First-principles data

Experiment gives bulk YTaO4 (C2/c) a band gap of 5.0 eV (transmittance).
Task: estimate the PBE result for M'-yttrium tantalate (010) (P2/c, No. 13) (5.5 Å slab).
Answer: computed minimum direct band gap 4.678 eV

Task: estimate the HSE06 result for ordered SnS0.5Te0.5 (010) (Cm, No. 8) (4.3 Å slab).
Answer: computed minimum direct band gap 1.845 eV

Task: estimate the LDA result for ordered Ge0.5Si0.5O2 (110) (I4_1md, No. 109) (8.6 Å slab).
Answer: computed minimum direct band gap 2.945 eV

Q: What does HSE06@PBE give for Li2HOI (Pnma)?
A: The computed minimum direct band gap is 5.470 eV.